DFT results

Fe8SbAs3 (space group I4mm); DFT-HSE06; enthalpy of formation -0.1 eV per atom
C16 Zr2Ni (space group I4/mcm); DFT-PBEsol; density of states within about 0.4 eV of the Fermi energy 1.105 states/eV per atom
cubic Ba2GaTaO6 (space group #225); mBEEF (remark: doubtful); effective mass of electrons 1.36 m0
trigonal InCdVBr6 (space group #149); DFT-PBEsol; bulk modulus K 18 GPa
triclinic RbHgBiBr3Cl3 (space group #1); HSE06+BSE; E_b^exc of the direct-exciton ground state 0.940 eV; first bright exciton energy E_X 2.854 eV; n(589 nm) with excitonic effects 2.173
Ni3In2Se2 (space group R-3m), at 16 GPa; DFT-PBEsol; density of states within about 0.2 eV of the Fermi energy 0.445 states/eV per atom
monoclinic Co2NiAl3 (space group #12), (001) biaxial strain, ε = -3%; PET-OMat-S (machine-learned potential); volume 12 Å³ per atom
trigonal ordered In0.5Ga0.5Te (space group #156), (0001) biaxial strain, ε = -1.2%; rVV10; lowest q = 0 optical phonon frequency ν_opt (minus sign if imaginary) 17.68 cm⁻¹
tetragonal BaZn2GeAs (space group #107); DFT-HSE06; density of states within about 0.2 eV of the Fermi energy 0.351 states/eV per atom
triclinic Pt5Ga (space group #2); WC; density of states within about 0.4 eV of the Fermi energy 0.876 states/eV per atom
orthorhombic PbCd4Te5 (space group #44); SCAN (remark: doubtful: it includes the strain energy of another functional's geometry); enthalpy of formation -0.4 eV per atom
tetragonal ZrIrNiSi2 (space group #119); DFT-HSE06 (remark: without LO-TO splitting); ω_max(Γ) 555 cm⁻¹
tetragonal LaCo2SiAs (space group #107); r2SCAN+rVV10; enthalpy of formation -0.8 eV per atom
hexagonal trimagnesium dinitride (space group #194), (0001) biaxial strain, ε = -2.25%; DFT-PBEsol; calculated minimum direct energy gap 1.379 eV; vs measured: unstrained Mg3N2 (Ia-3): band gap 2.8 eV
tetragonal Nb2Pd (space group #140), lattice fixed to that of Nb2Ni; DFT-r2SCAN; lowest q = 0 optical phonon frequency ν_opt (minus sign if imaginary) 77.48 cm⁻¹
orthorhombic AuS2I (space group #20); rVV10 (remark: doubtful: two programs disagree under rVV10); direction-averaged hole mass m_h (harmonic mean) 1.488 m0